- Pb2TiRuO6 (P4/mmm): DFT (LDA) electronic DOS in a window of about ±0.2 eV centered on the Fermi energy 0.408 states/eV per atom, largest single-site spin moment (m_max) 0.000 μ_B
- rock-salt AgCl (Fm-3m), +1% (001) biaxial strain, out-of-plane dimension fixed: DFT (LDA) static k value 12.3 [measured: unstrained AgCl (rock salt (B1), Fm-3m): static permittivity 12.3 (at 1 MHz)]
- ZrPtGe (F-43m): DFT-r2SCAN stiffness matrix element C44 79.91 GPa, Hill-averaged Poisson ratio 0.316, polycrystalline longitudinal sound velocity 4.930 km/s, polycrystalline shear wave velocity 2.557 km/s, elastic Debye temperature θD 316.1 K
- In5Ga3Se8 (P3m1), sheared by +2.4% between the [0001] and [1-100] axes: r2SCAN+D3(BJ) strain energy per atom 0.443 meV atom⁻¹, τ_shear 0.220 GPa
- wurtzite AlP (P63mc): DFT-PBE bulk modulus K 83 GPa [measured: AlP (F-43m): bulk modulus 95 GPa]
- Pb2SSe (P4/mmm): PET-OMAD-S (machine-learned potential) bulk modulus K 50 GPa
- cubic Laves phase NbCr2: DFT-PBE unit-cell edge length a 6.941 Å, density ρ 7.822 g/cm3, mean NN distance 2.595 Å, shortest Nb nearest-neighbour distance 2.878 Å, first-shell Nb bond distance (max.) 3.006 Å [measured: a = 6.99 Å, density 7.76 g/cm³]
- AlTaO4 (P-4m2): DFT-PBE (remark: doubtful) electron effective mass m* 0.83 m₀
- Eu2CoAg (P4/mmm): DFT-PBEsol (remark: doubtful) average volume per atom 21.9 Å^3/atom
- Hf2ZrCN2 (C2/m), C2/m site ordering: RPBE (remark: doubtful: it includes the strain energy of another functional's geometry) formation energy per atom -1.51 eV/atom
- WReSe4 (P-6m2), at a pressure of 3 GPa: PBE+D3(BJ) electronic DOS in a window of about ±0.2 eV centered on the Fermi energy 0.510 states/eV per atom, largest single-site spin moment (m_max) 0.000 μ_B
- TiW (Cmmm), +3.6% [001] uniaxial strain, lateral dimensions fixed: PBEsol+SOC electronic DOS in a window of about ±0.2 eV centered on the Fermi energy 1.489 states/eV per atom, Fermi-surface average of vF 3.626 10⁵ m/s
- HfZrTi2Si4 (Pm), (010) biaxial strain, ε = +2%: DFT-PBEsol electronic DOS in a window of about ±0.2 eV centered on the Fermi energy 0.325 states/eV per atom, strain energy per atom 10.51 meV atom⁻¹, direction-averaged in-plane stress σip (positive for tension) 5.198 GPa
- Ti3V2Si3 (P63/mcm), (10-10) biaxial strain, ε = -3%: DFT-PBEsol average volume per atom 13.4 Å^3/atom
- K2NaCl3 (P-3m1), P-3m1 order with 17% unlike pairs: DFT-PBE configurational energy relative to the ordered P-3m1 structure containing 33% unlike pairs -0.109 meV atom⁻¹
- K2SnF6 (P-3m1): DFT-PBEsol average volume per atom 15.4 Å^3/atom